compound  symmetry  functional  atomic volume [Å3/atom]  measured
TiRu  R-3m, rhombohedral  PET-OMat-S (machine-learned potential)  14.6  TiRu (Pm-3m): volume = 14.42 Å³/atom (diffraction)
ZB InAs  -  PBE+D3  29.4  volume = 27.79 Å³/atom (diffraction)
InAl2GaSe6  Cm, monoclinic  PBE+D3(BJ)  23.7  -
CdCl2  R-3m, rhombohedral  LDA  22.2  volume = 24.94 Å³/atom (diffraction)